Simulation summary

CuO4Sn3 (Amm2), two-dimensional crystal, 2 ML by HSE12s (remark: doubtful) → work function 4.84 eV
Fe2La3N3P2 (I4/mmm), (100) surface, film thickness 5.6 Å by r2SCAN (remark: doubtful: the cells may differ in a second way, such as a distortion that only some of them made, so their differences needn't come from the stated change) → work function 2.65 eV
Al5NiPd4 (P4/mmm), (110) surface, film thickness 4.2 Å by r²SCAN+rVV10 → work function 4.89 eV
B3W2 (Imm2), (010) surface, film thickness 12.3 Å by HSE06 → work function 4.95 eV
Au2CaMg (R-3m), (11-20) surface, film thickness 9.3 Å by BLYP → work function 2.86 eV
Sr2Ag (Pnma), (100) surface, 8.8 Å film by HSE06 → work function 2.62 eV
rock-salt InSe (Fm-3m), (001) surface, 8.7 Å film by TASK → work function 4.06 eV; vs expt.: InSe (R3m): work function 4.5 eV ((001) face, XPS secondary-electron cutoff)
La2SbSe (R-3m), (11-20) surface, film thickness 11.1 Å by r2SCAN → work function 2.84 eV